Simulation summary

With PET-OMAD-S (machine-learned potential), we obtain for As4 Hf1 Zr2 in I-42d an average volume per atom of 18.8 A^3/atom.
With HISS, we obtain for MgNb2Ir3 in P4/mmm an electronic DOS in a window of about ±0.2 eV centered on the Fermi energy of 0.518 states/eV per atom.
With AM05, we obtain for Pb1 Si1 Sn2 in I-42d an electronic DOS in a window of about ±0.2 eV centered on the Fermi energy of 0.078 states/eV per atom.
Calculations on RbBrF2 in R-3m (-1.5% biaxial strain in the (0001) plane) with HSE06 (remark: without LO-TO splitting) yield a maximum zone-center phonon frequency (no LO-TO splitting) of 477 cm^-1.
Calculations on Ag2 Ba2 S2 Se1 in C2/m ((001)-plane biaxial strain: +3%) with LDA yield a strain energy Es of 15.20 meV/atom and a mean biaxial stress (tension positive) of 2.923 GPa.
With PBEsol+D3(BJ), we obtain for Ga3AsN2 in I-4m2 an electronic DOS in a window of about ±0.2 eV centered on the Fermi energy of 0.091 states/eV per atom.
With HSE06, we obtain for Mo3 S6 Te2 W1 in P3m1 (+2.4% (0001) biaxial strain, out-of-plane dimension fixed) a calculated minimum direct band gap of 1.346 eV.
With LDA, we obtain for hexagonal Sb2Te in P-3m1 a lowest Γ-point phonon frequency excluding acoustic modes (imaginary reported as negative) of 35.18 cm^-1.
Calculations on Cd3 Te4 Zn1 in Amm2 with LDA yield a formation energy from the elements of -0.37 eV atom⁻¹.
Calculations on Fe2 Si1 V1 in Fm-3m (at 7.5 GPa) with OFR2 yield an average volume per atom of 10.5 A^3/atom. Experimentally, Fe2 Si1 V1 (Fm-3m) at ambient pressure has a volume of 11.15 Å³/atom (diffraction).
With HSE06, we obtain for HfTaZn in Ima2 an electronic DOS in a window of about ±0.2 eV centered on the Fermi energy of 0.616 states/eV per atom.
With LDA, we obtain for Cd1 Hg3 S1 Se2 Te1 in Amm2 (remark: doubtful: it includes the strain energy of another functional's geometry) a formation energy from the elements of -0.23 eV atom⁻¹.
Calculations on cadmium carbodiimide (CdCN2) in R-3m (+1.6% (11-20) biaxial strain, out-of-plane dimension fixed) with TM yield a strain energy Es of 5.166 meV/atom and a mean biaxial stress (tension positive) of 4.080 GPa.
Calculations on C3 Ti2 W1 in Cm with r2SCAN yield an average volume per atom of 10.7 A^3/atom.
With PBEsol, we obtain for D019 Fe3Sn in P63/mmc (sheared by +5.4% between the [11-20] and [0001] axes) (remark: without LO-TO splitting) a maximum zone-center phonon frequency (no LO-TO splitting) of 274 cm^-1.
Calculations on Cd1 Mg2 O3 in Immm with OFR2 yield a calculated band gap Eg of 1.88 eV.
With HSEsol, we obtain for Pt5 Rh1 in C2/m (+2.4% [100] uniaxial strain) a calculated band gap Eg of 0.00 eV.
With HSE06, we obtain for Ag1 Ge1 In2 Sr1 in I4mm a B0 of 49 GPa.
Calculations on Ag1 Cu1 Sc2 Se4 in I-42m (uniaxially strained by +1.5% along [001], zero transverse strain) with r2SCAN yield a static εr of 10.0.
Calculations on potassium dichloroargentate(I) (KAgCl2) in R-3m with PET-OMat-S (machine-learned potential) yield a formation energy from the elements of -1.34 eV atom⁻¹.
Calculations on Al1 Sr1 Zn3 in I4mm with r2SCAN yield a ρ × λ parallel to the c axis of 12.16 10⁻¹⁶ Ω m².
Calculations on InAl4NAs4 in Imm2 with MS-B86bl yield an average volume per atom of 20.9 A^3/atom.
Calculations on orthorhombic CuGeO3 in Pmma (-1.5% uniaxial strain along [010], other dimensions held) with PBEsol+SOC (remark: not the ground state) yield a largest local spin magnetic moment μ_spin of 0.610 μB and a maximum absolute m_orb over all atomic sites of 0.056 μB.
Calculations on Li1 Na1 S4 Ta2 in P-3m1 with HSE06 yield a calculated minimum direct band gap of 2.040 eV.
Calculations on Ru3 Sb2 in P-3m1 with HSE06 (remark: without LO-TO splitting) yield a maximum zone-center phonon frequency (no LO-TO splitting) of 255 cm^-1.
Calculations on CrAu5 in P2/m with SCAN+rVV10 (remark: not the ground state) yield an electronic DOS in a window of about ±0.2 eV centered on the Fermi energy of 0.344 states/eV per atom, a spin polarization near EF of 4.83 % and a largest local spin magnetic moment μ_spin of 3.902 μB.
With PBEsol, we obtain for Ga2AlP2Sb in Imm2 an average volume per atom of 22.7 A^3/atom.
With PBEsol, we obtain for thortveitite (scandium pyrosilicate) ((001)-plane biaxial strain: +2.4%) a strain energy Es of 9.341 meV/atom and a mean biaxial stress (tension positive) of 5.350 GPa.
Calculations on Ga3Al2Bi3Sb2 in C2 with r2SCAN+D4 yield a Ga3Al2Sb5–Ga3Al2Bi5 mixing energy (C2 endmembers as reference) of 6.977 meV/atom.
With PBEsol, we obtain for Al4 In1 Sb5 in I-4 (remark: doubtful) an effective mass of electrons of 0.16 m0.
With r2SCAN, we obtain for Cs1 Li1 Mg1 S2 in C2/m (remark: without LO-TO splitting) a maximum zone-center phonon frequency (no LO-TO splitting) of 419 cm^-1.
Calculations on La2AgCd3 in P-6m2 with HSE06 yield a calculated band gap Eg of 0.00 eV.